Computed values

Within PBE, AsGaInP (Cm, no. 8) (biaxial ε∥ = -1.5%, (001) plane) is found to have a volume of 25 Å³/atom. barium copper sulfur fluoride (BaCuSF) (P4/nmm, no. 129) was studied in LDA, where its volume equals 18 Å³/atom. Within PBE, BiNb (I4₁md, no. 109) (biaxial ε∥ = +1.6%, (001) plane) is found to have a volume of 24 Å³/atom. Within LDA, Al₃AsP₂ (Imm2, no. 44) (biaxial ε∥ = +2.4%, (001) plane) is found to have a volume of 21 Å³/atom. Cd₂SeTe₃Zn₂ (R3m, no. 160) was studied in PBE, where its volume equals 31 Å³/atom. Within MACE-MPA-0 (machine-learned potential), spinel cadmium aluminate is found to have a volume of 11 Å³/atom. Within PBEsol, AlCu₂O₄Sc (C2/m, no. 12) is found to have a volume of 11 Å³/atom. Se₃TeW₂ (P3m1, no. 156) (biaxial ε∥ = +0.5%, (0001) plane) was studied in rev-vdW-DF2, where its volume equals 22 Å³/atom. Within MACE-MPA-0 (machine-learned potential), HfO₆Pb₂Zr (P4/mmm, no. 123) (under 12 GPa pressure) is found to have a volume of 14 Å³/atom. Within LDA, CdIn₂Se₂Te₂ (C2, no. 5) is found to have a volume of 30 Å³/atom. La2TiRuO6 (P4/mmm) (at 8 GPa) was studied in PBEsol, where its volume equals 12 Å³/atom. Within PBE, AsBInP (R3m, no. 160) is found to have a volume of 20 Å³/atom. Within PET-MAD-S 1.6 (machine-learned potential), AlGa₂N₃ (P3m1, no. 156) is found to have a volume of 11 Å³/atom. Measurements on Al4C3 (R-3m) find a volume of 11.42 Å³/atom (diffraction). rhombohedral aluminium carbide was studied in PET-MAD-S 1.6 (machine-learned potential), where its volume equals 12 Å³/atom. Within PET-OMat-S (machine-learned potential), La₃O₉RuTi₂ (P4/mmm, no. 123) (under 16 GPa pressure) is found to have a volume of 12 Å³/atom. LaP₂Y (P4/mmm, no. 123) was studied in PET-MAD-S 1.6 (machine-learned potential), where its volume equals 25 Å³/atom. N₄Si₂Zr (I4̄2d, no. 122) was studied in MACE-MPA-0 (machine-learned potential), where its volume equals 11 Å³/atom. Within r²SCAN, C₄GeSi₃ (P3m1, no. 156) (biaxial ε∥ = -0.5%, (0001) plane) is found to have a volume of 11 Å³/atom. As measured, Ca2Sb (I4mm) has a volume of 30.04 Å³/atom (diffraction). Ca2Sb (I4/mmm) was studied in PBEsol, where its volume equals 30 Å³/atom. Experiment gives NdB6 (Pm-3m) at ambient pressure a volume of 10.05 Å³/atom (diffraction). neodymium hexaboride (NdB₆) (Pm3̄m, no. 221) (under 2.5 GPa pressure) was studied in PBEsol, where its volume equals 10 Å³/atom. FeNiO₂ (Fd3̄m, no. 227) was studied in MACE-MPA-0 (machine-learned potential) (remark: not the ground state), where its volume equals 10 Å³/atom. Experimentally, Bi2O2Se (I4/mmm) has a volume of 18.49 Å³/atom (diffraction). Within r²SCAN, Bi2O2Se (I4/mmm) is found to have a volume of 19 Å³/atom. Within MACE-MPA-0 (machine-learned potential), Au₂In (P6₃/mmc, no. 194) is found to have a volume of 20 Å³/atom. Within PET-OMAD-S+D3(BJ) (machine-learned potential), Al₄AsB₂PSb₄ (P3m1, no. 156) is found to have a volume of 22 Å³/atom.